{"compound": "Ba4 Br1 H1 N2", "space_group": "R-3m", "system": "(11-20) face, 10.0 Å thick", "method": "HISS", "computed direct gap Eg,dir [eV]": 1.740}
{"compound": "Fe2 Ge1 La2 Si1", "space_group": "P4mm", "method": "SOGGA", "density of electronic states g(E) within roughly 0.4 eV on either side of the Fermi level [states/eV per atom]": 0.931}
{"compound": "Co1 Ni2", "space_group": "I41/amd", "system": "(001) face, 20.7 Å thick", "method": "MEAM (force field)", "surface energy [J/m²]": 1.99}
{"compound": "BaSrTiMnSe6", "space_group": "P3m1", "method": "DFT-HSE06", "computed energy gap [eV]": 0.00}
{"compound": "Ba1 Ca1 O8 Ru2", "space_group": "P-1", "system": "N-on-O substitution (N_O) (4-fold site), 1/24 substitution", "method": "DFT-r2SCAN", "energy of substitution [eV]": 2.87}
{"compound": "Bi1 In1 Pd2 Sb1", "space_group": "C2/m", "method": "DFT-PBEsol", "aggregate shear-wave velocity VS [km/s]": 1.645, "elastic Debye temperature θD [K]": 196.5}
{"compound": "Cd1 Pb1 S2", "space_group": "P4/mmm", "method": "r2SCAN+rVV10", "mean atomic volume [Å³/atom]": 23.2}
{"compound": "kyanite (Al2SiO5)", "space_group": "P-1", "system": "Hg-on-Al substitution (Hg_Al) (site 2 of 4), 1/8 substitution", "method": "evGW0@r2SCAN", "computed width of the largest electronic gap close to EF [eV]": 3.589, "computed energy of the lowest unoccupied state relative to the highest occupied state [eV]": 2.300, "measured": "undoped Al2SiO5 (kyanite, P-1): band gap = 9.4 eV (300 K, normal-incidence specular reflectance)"}
{"compound": "barium cobaltite (BaCoO3)", "space_group": "Cmcm", "system": "(100) face, 8.5 Å thick", "method": "DFT-HSE06", "remark": "doubtful", "computed energy gap [eV]": 1.56}
{"compound": "InGa5AsSb5", "space_group": "P3m1", "system": "P substituting for Sb (site 1 of 5), 1 in 20", "method": "PET-OMAD-S (machine-learned potential)", "energy of substitution [eV]": -0.20}
{"compound": "Sr2CuP2O8", "space_group": "C2/m", "system": "neutral O interstitial, 26-atom cell, from the pure elements", "method": "DFT-HSE06", "remark": "not the ground state", "E_f [eV]": 1.83}
{"compound": "Li4Ca3Si2N6", "space_group": "C2/m", "system": "neutral Li-on-Ca antisite (8-fold site), 30-atom cell, from the pure elements", "method": "r2SCAN+D3(BJ)", "remark": "doubtful: it includes the strain energy of another functional's geometry", "E_f [eV]": 2.72}
{"compound": "Co1 Hf2 In2 Zr4", "space_group": "Amm2", "method": "DFT-PBEsol", "density of electronic states g(E) within roughly 0.4 eV on either side of the Fermi level [states/eV per atom]": 1.062, "excess enthalpy over a mechanical mixture of P-62m Zr6CoIn2 and P-62m Hf6CoIn2 [meV per atom]": 17.33}
{"compound": "Co3 Cu2 Ni1", "space_group": "P-6m2", "method": "HISS", "computed energy gap [eV]": 0.00}
{"compound": "In2 S3 Se1 Zn1", "space_group": "Cm", "method": "DFT-PBEsol", "remark": "doubtful", "static εr": 10.7}
{"compound": "Hf3ZrO", "space_group": "R-3m", "method": "DFT-PBEsol", "density of electronic states g(E) within roughly 0.4 eV on either side of the Fermi level [states/eV per atom]": 0.754}
{"compound": "In5 Ir1 Zr1", "space_group": "P4/mmm", "system": "neutral vacancy on the Ir sublattice (V_Ir), 28 atoms/cell", "method": "DFT-HSE06", "density of electronic states g(E) within roughly 0.4 eV on either side of the Fermi level [states/eV per atom]": 0.353}
{"compound": "In1 Na2 S4 Tl1", "space_group": "P2/m", "system": "Cd-on-Tl substitution (Cd_Tl), 1/4 substitution", "method": "DFT-HSE06", "remark": "doubtful: it includes the strain energy of another functional's geometry", "energy of substitution [eV]": 0.24}
{"compound": "Ir1 O6 Sr4", "space_group": "R-3c", "system": "H-on-O substitution (H_O), 1/24 substitution", "method": "r2SCAN+D3(BJ)", "net spin magnetic moment per cell [μ_B]": 3, "highest spin magnetic moment among all atomic sites [μ_B]": 0.503}
{"compound": "Al5 W1", "space_group": "C2/c", "system": "Mo-on-W substitution (Mo_W), 1/6 substitution", "method": "DFT-HSE06", "remark": "doubtful: it includes the strain energy of another functional's geometry", "energy of substitution [eV]": -0.57}
{"compound": "Cl6 Rb1 Ru1", "space_group": "R-3m", "method": "r2SCAN-L", "highest spin magnetic moment among all atomic sites [μ_B]": 1.897}
{"compound": "Pt2NiAg", "space_group": "P4/mmm", "system": "(110) surface, 5.8 Å film", "method": "PBEsol+DMFT", "highest long-lived on-site d-electron moment in the paramagnetic (PM) phase [μ_B]": 0.653, "maximum instantaneous local moment of a d shell [μ_B]": 1.080, "quasiparticle mass renormalisation": 1.788}
{"compound": "titanium ditelluride (TiTe2)", "space_group": "P63mc", "method": "HSE06+D3(BJ)", "remark": "doubtful: it includes the strain energy of another functional's geometry", "enthalpy of formation [eV per atom]": -0.79, "measured": "TiTe2 (P-3m1): formation enthalpy = -50.9 kcal/mol"}
{"compound": "Ge3 Sn4", "space_group": "P1", "system": "neutral vacancy on the Ge sublattice (V_Ge) (site 1 of 6), 28 atoms/cell", "method": "DFT-r2SCAN", "remark": "doubtful: a label or description may not fit the structure that was computed", "density of electronic states g(E) within roughly 0.4 eV on either side of the Fermi level [states/eV per atom]": 0.239}
{"compound": "Al4 Ca1 Mg8", "space_group": "C2/m", "system": "neutral interstitial Ca (Ca_i), 26-site supercell, all Δμ = 0 relative to the elemental phases", "method": "DFT (LDA)", "remark": "doubtful: it includes the strain energy of another functional's geometry", "E_f [eV]": 1.32}
{"compound": "nickel germanide (NiGe)", "space_group": "P6/mmm", "method": "WC", "computed energy gap [eV]": 0.00}
{"compound": "Al3 Rh1 Sc3 Si2", "space_group": "P-62m", "method": "DFT-HSE06", "computed energy gap [eV]": 0.00}
{"compound": "Ga5NAs4", "space_group": "Imm2", "method": "DFT-PBEsol", "computed energy gap [eV]": 0.00}
{"compound": "Ce1 O6 Ti2", "space_group": "P-31m", "method": "DFT-HSE06", "mean atomic volume [Å³/atom]": 11.9, "measured": "Ce1 O6 Ti2 (C2/c): volume = 12.28 Å³/atom (diffraction)"}
{"compound": "C1 N3 Ti6 V2", "space_group": "Cm", "system": "P-on-N substitution (P_N) (site 2 of 3), x_P = 16.7%", "method": "DFT-HSE06", "density of electronic states g(E) within roughly 0.4 eV on either side of the Fermi level [states/eV per atom]": 0.413}
{"compound": "Pb4 Se3 Sr2 Te3", "space_group": "C2/m", "method": "DFT-r2SCAN", "enthalpy of formation [eV per atom]": -1.10}
{"compound": "RuRh5Pd2", "space_group": "I4/mmm", "system": "neutral Pd-on-Rh antisite (next to 4 Pd, 6 Rh and 2 Ru), 32-atom cell", "method": "DFT-PBEsol", "density of electronic states g(E) within roughly 0.4 eV on either side of the Fermi level [states/eV per atom]": 1.275}